Calculated properties

ordered SrZr0.5Ti0.5O3 (P4/mmm); r2SCAN (remark: doubtful: it includes the strain energy of another functional's geometry); E_form -3.48 eV atom⁻¹
antifluorite dicopper telluride; PBE+D4; N(E) within ~0.2 eV of E_F 0.060 states/eV per atom; elastic constant C11 75.94 GPa; elastic constant C12 86.25 GPa; elastic constant C44 -9.91 GPa
Pb4S3Se (R-3m), +3% shear strain between [1-100] and [0001]; PBE; average nearest-neighbour interatomic distance 2.998 Å; min. S–1NN distance 2.987 Å; longest S–neighbour distance in the first coordination sphere 3.055 Å
CsBe2BO3F2 (R32), at 5 GPa; HSE06@PBE; computed band-gap energy 8.54 eV [observed: CsBe2BO3F2 (R32) at ambient pressure: optical gap 8.23 eV (UV absorption edge)]
PdNb2S3Se3, sheet, +4.8% biaxial strain in its plane; WC (remark: doubtful); E_vac − E_F 5.60 eV
Ag2MnSiO4 (P-3m1), +1.5% biaxial strain in the (0001) plane; PBE+D3(BJ); N(E) within ~0.2 eV of E_F 0.218 states/eV per atom; spin polarisation near the Fermi level -62.19 %; largest atomic spin magnetic moment 2.583 μ_B; E_strain 6.080 meV atom⁻¹; mean in-plane stress (negative in compression) 5.172 GPa
HfNbN2 (Pmmn); PBE; cell volume per atom 11.2 A^3/atom
ordered SnS0.5Se1.5 (P-3m1), +1% uniaxial strain along [1-100]; HSE06@PBE; computed direct band gap 1.469 eV
Pd (palladium), -1% biaxial strain in the (001) plane; LDA; N(E) within ~0.2 eV of E_F 2.101 states/eV per atom; avg. Fermi velocity v_F 3.017 10⁵ m/s
InSc2N3 (P3m1); PBEsol; cell volume per atom 14.6 A^3/atom
Pb2ZrNbO6 (P4/mmm), +3% uniaxial strain along [110]; PBE; N(E) within ~0.2 eV of E_F 0.337 states/eV per atom
Rb4TiPtBr12 (P-3m1); PBE; electron effective mass 0.98 mₑ
Pt3Te2, 2D sheet, -2% biaxial strain in its plane; PBE; average in-plane stress (tensile positive) -4.268 N/m
Y2ScInN4 (P2/m); r²SCAN0; computed direct band gap 2.864 eV
MgPbO2, 2D sheet, -1.5% biaxial strain in its plane; PBEsol (remark: doubtful); E_vac − E_CBM 1.46 eV
ordered In0.5Al0.5As0.5Sb0.5 (R3m), -1.5% uniaxial strain along [0001]; PBE+D3(BJ) (remark: without LO-TO splitting); highest Γ-point phonon frequency 357 cm⁻¹
Rb2S3 (dirubidium trisulfide) (Cmc21), -0.5% biaxial strain in the (100) plane; PBE; a-axis length 7.591 Å; b-axis length 10.64 Å; unit-cell parameter c 7.900 Å; density 2.780 g cm⁻³; average nearest-neighbour interatomic distance 2.589 Å; min. Rb–1NN distance 3.271 Å [observed: Rb2S3 (Cmc21): a = 7.513, b = 10.375, c = 7.769 Å (diffraction, on the paper's own axes); unstrained Rb2S3 (Cmc21): density 2.68 g/cm³]
ordered AlAs0.25P0.25Sb0.5 (Pm); PBE (remark: without LO-TO splitting); highest Γ-point phonon frequency 393 cm⁻¹
ScNbO4 (scandium orthoniobate) (P-4m2), at 4 GPa; PBEsol; cell volume per atom 10.2 A^3/atom
CdCl2-type manganous chloride; LDA (remark: not the ground state); computed band-gap energy 0.92 eV
vacancy-ordered double perovskite cesium hexachloroplatinate(IV), +0.75% biaxial strain in the (001) plane; PBEsol; computed direct band gap 1.960 eV [observed: unstrained Cs2PtCl6 (Fm-3m): optical gap 2.16 eV (powder)]
ZnSe2O5 (zinc diselenite) (Pbcn); PBEsol; a-axis length 6.805 Å; b-axis length 10.44 Å; unit-cell parameter c 6.014 Å; density 4.717 g cm⁻³; average nearest-neighbour interatomic distance 1.760 Å [observed: a = 6.797, b = 10.412, c = 6.068 Å (X-ray diffraction, on the paper's own axes)]
SrPbTi2O6 (Pmm2), at 12 GPa; PBE (remark: doubtful); directionally averaged hole effective mass (harmonic mean) 0.869 mₑ
MgLa2BiO6 (R-3), at 12 GPa; PBEsol; N(E) within ~0.2 eV of E_F 0.434 states/eV per atom